Q: What does GGA-PBE give for Li2Cs2SiO4 in P-1 (ε_biax = -2.4% in the (100) plane)?
A: The calculated energy gap is 4.03 eV.

Task: estimate the GGA-PBE result for FePtPdNi in Pmmm (+2.4% biaxial strain in the (010) plane).
Answer: calculated energy gap 0.00 eV

In the lab, TiZrO4 (alloy, Pbcn) shows a band gap of 3.65 eV (diffuse reflectance at room temperature).
Task: estimate the GGA-PBE result for titanium zirconium oxide (TiZrO4) in P4/mmm.
Answer: calculated energy gap 1.42 eV

Task: estimate the HSE06@PBE result for LiZnPO4 in I-4 (+2% uniaxial strain along [001], other dimensions held).
Answer: calculated energy gap 6.10 eV

Task: estimate the HSE06@PBE result for hafnium zirconium oxide (HfZrO4) in I41/a.
Answer: calculated energy gap 6.31 eV

Q: What does HSE06 give for a sheet of CdSb2SnS6?
A: The calculated energy gap is 1.62 eV.

Q: What does GGA-PBE give for scandium aluminum nitride (Sc2AlN3) in I4/mmm?
A: The calculated energy gap is 0.29 eV.

Task: estimate the optB88-vdW result for ZnPbO2 in P4mm.
Answer: calculated energy gap 1.69 eV

Task: estimate the PBEsol+D3(BJ) result for Zn3SiO5 in P4/nmm.
Answer: calculated energy gap 1.82 eV

Experimentally, ZnSnO3 (phase not stated) has a band gap of 3.5 eV (1e+20 carriers per cm³).
Task: estimate the HSE06@PBE result for ZnSnO3 in R32 (-1% biaxial strain in the (0001) plane).
Answer: calculated energy gap 3.06 eV

As measured, unstrained Ba2YTaO6 (Fm-3m) has a band gap of 4.6 eV (powder, diffuse reflectance).
Q: What does HSE06@PBE give for barium yttrium tantalum oxide (Ba2YTaO6) in P4/mmm (-2% uniaxial deformation along [110])?
A: The calculated energy gap is 4.28 eV.

In the lab, SnO2 (P42/mnm) shows a band gap of 3.5 eV (n-type electrode).
Q: What does HSEsol give for tin oxide (SnO2) in Fd-3m?
A: The calculated energy gap is 3.09 eV.